Calculated properties

formula & symmetry & functional & average volume per atom [Å³ per atom] & experiment \\
\hline
Sr (strontium) & Im$\bar{3}$m, No. 229 & r2SCAN & 56 & Sr (Fm-3m): volume = 56.32 Å³/atom (diffraction) \\
Li$_3$RhH$_4$ & Cmcm, No. 63 & r2SCAN & 9 & - \\
BaZnBi2 & Imm2 & r2SCAN & 33 & - \\
MgCrO$_2$ & P2/c, No. 13 & r2SCAN+U & 10 & - \\